First-principles data

| crystal | space group | functional | remark | formation energy [eV/atom] | experiment |
|---|---|---|---|---|---|
| tetragonal ScAu2 | I4/mmm | PET-OMat-S (machine-learned potential) | - | -0.84 | formation enthalpy = -250.2 kJ/mol, or -0.8644 eV/atom (high-temperature direct synthesis calorimetry) |
| monoclinic Ti2ZrNbSi4 | Pm | DFT-PBE | - | -0.76 | - |
| trigonal In3Sc3B2N8 | P3m1 | MACE-MPA-0 (machine-learned potential) | - | -0.44 | - |
| orthorhombic Li4V3Co3O12 | F222 | PBE+U | - | -2.02 | - |
| MgZn7O8 | Pm | PBE+D3(BJ) | doubtful: it includes the strain energy of another functional's geometry | -1.59 | - |
| monoclinic InSc3O6 | Cm | r2SCAN+rVV10 | doubtful: it includes the strain energy of another functional's geometry | -3.35 | - |
| tetragonal AgCuCl2 | P-4m2 | vdW-DF-cx | doubtful: it relaxed to a cell whose proportions differ from the given one's by over 8% | -0.40 | - |
| hexagonal RuSi2 | P6/mmm | SCAN | doubtful: it includes the strain energy of another functional's geometry | 0.34 | RuSi2 (phase not stated): formation enthalpy = -16 kcal/mol (298 K) |
| orthorhombic Au3Ga3Bi2 | Pmm2 | revTPSS | doubtful: it includes the strain energy of another functional's geometry | 0.07 | - |
| Cs6Gd4Hg12Tl | Immm | PBE+U | - | -0.14 | - |
| Hf3ZrCAs3 | Amm2 | DFT-r2SCAN | doubtful: it includes the strain energy of another functional's geometry | -1.06 | - |
| rhombohedral Ti3HfCN3 | R3m | PET-OMAD-S (machine-learned potential) | - | -1.71 | - |